DFT results

| Formula | Space group | observed | Method | Result |
|---|---|---|---|---|
| BaSr2(PO4)2 | R-3m | - | HSE06 | ε_∞ 2.94; index of refraction (n) 1.72; refractive index anisotropy (Δn) 0.002; sub-bandgap reflectance 0.070; optical polarizability 16.3 Å³ per formula unit |
| AlF3 | Pm-3m | AlF3 (triclinic): refractive index = 1.38 (at 589 nm) | HSE06 | ε_∞ 1.83; index of refraction (n) 1.35; refractive index anisotropy (Δn) 0.000; sub-bandgap reflectance 0.023; optical polarizability 2.41 Å³ per formula unit |
| Sr₂(CN₂)Cl₂ | C2/m, no. 12 | - | HSE06 | ε_∞ 2.90; index of refraction (n) 1.70; refractive index anisotropy (Δn) 0.204; sub-bandgap reflectance 0.068; optical polarizability 13.8 Å³ per formula unit |
| CaMg₁₄CrO₁₆ | Pmmm, no. 47 | - | r2SCAN+U and HSE06 | ε_∞ 3.16; ionic permittivity 8.12; index of refraction (n) 1.78; refractive index anisotropy (Δn) 0.018; sub-bandgap reflectance 0.078; optical polarizability 31.1 Å³ per formula unit |
| CaCu2O3 | Pmmn | - | HSE06 | ε_∞ 4.65; index of refraction (n) 2.16; refractive index anisotropy (Δn) 0.648; sub-bandgap reflectance 0.134; optical polarizability 9.57 Å³ per formula unit |
| La₄Bi₂O₉ | P1, no. 1 | - | r2SCAN | ε_∞ 4.08; ionic permittivity 13.8; index of refraction (n) 2.02; refractive index anisotropy (Δn) 0.117; sub-bandgap reflectance 0.114; optical polarizability 36.1 Å³ per formula unit |
| La₃Ga₃Al₂SnO₁₄ | P321, no. 150 | - | HSE06 | ε_∞ 3.49; index of refraction (n) 1.87; refractive index anisotropy (Δn) 0.002; sub-bandgap reflectance 0.091; optical polarizability 32.7 Å³ per formula unit |
| 2H-MoSe₂ | - | electronic permittivity = 17.1 (2H, in the basal plane, infrared reflectivity), refractive index = 4.83 (2H, at 750 nm, Kramers-Kronig reflectivity), size of the birefringence = 1.44 (layered, uniaxial, at 1550 nm, optically negative, spectroscopic ellipsometry) | r2SCAN and r2SCAN+rVV10 | ε_∞ 12.8; ionic permittivity 0.29; index of refraction (n) 3.58; refractive index anisotropy (Δn) 1.456; sub-bandgap reflectance 0.317; optical polarizability 11.9 Å³ per formula unit |
| BaSiTe₃ | P-1, no. 2 | - | r2SCAN and r2SCAN+rVV10 | ε_∞ 7.66; ionic permittivity 16.7; index of refraction (n) 2.77; refractive index anisotropy (Δn) 0.338; sub-bandgap reflectance 0.220; optical polarizability 29.3 Å³ per formula unit |
| TlZnPO₄ | P2₁, no. 4 | - | HSE06 | ε_∞ 3.13; index of refraction (n) 1.77; refractive index anisotropy (Δn) 0.002; sub-bandgap reflectance 0.077; optical polarizability 10.4 Å³ per formula unit |
| Ca₃Mo₂O₇ | Cc, no. 9 | - | r2SCAN+U and HSE06 | ε_∞ 5.27; ionic permittivity 11.6; index of refraction (n) 2.30; refractive index anisotropy (Δn) 0.073; sub-bandgap reflectance 0.155; optical polarizability 21.4 Å³ per formula unit |
| Zn2FeTa2O8 | C2/c | - | HSE06 | ε_∞ 4.24; index of refraction (n) 2.06; refractive index anisotropy (Δn) 0.074; sub-bandgap reflectance 0.120; optical polarizability 18.3 Å³ per formula unit |
| NaH₂AsO₄·H₂O | P2₁/m, no. 11 | NaH2AsO4(H2O) (phase not stated): refractive index = 1.5535 (single listed value) | HSE06 | ε_∞ 2.34; index of refraction (n) 1.53; refractive index anisotropy (Δn) 0.033; sub-bandgap reflectance 0.044; optical polarizability 8.13 Å³ per formula unit |
| BaO | P6₃/mmc, no. 194 | BaO (Fm-3m): electronic permittivity = 3.9 (square of refractive index); BaO (rock-salt, Fm-3m): refractive index = 1.98 (at 589 nm) | HSE06 | ε_∞ 3.23; index of refraction (n) 1.80; refractive index anisotropy (Δn) 0.005; sub-bandgap reflectance 0.081; optical polarizability 4.99 Å³ per formula unit |
| NdCuOTe | P4/nmm, no. 129 | - | r2SCAN | ε_∞ 7.94; ionic permittivity 9.35; index of refraction (n) 2.82; refractive index anisotropy (Δn) 0.205; sub-bandgap reflectance 0.227; optical polarizability 13.2 Å³ per formula unit |
| K₂Se₂ | P-62m, no. 189 | - | r2SCAN and r2SCAN+rVV10 | ε_∞ 3.41; ionic permittivity 2.04; index of refraction (n) 1.85; refractive index anisotropy (Δn) 0.381; sub-bandgap reflectance 0.089; optical polarizability 14.4 Å³ per formula unit |